Benchmark for HoGa2 (P6/mmm)

Volume. Calculations give 20.37 Å³/atom with r2SCAN and 20.65 Å³/atom with HSE06. In the lab it is 20.51 Å³/atom (diffraction).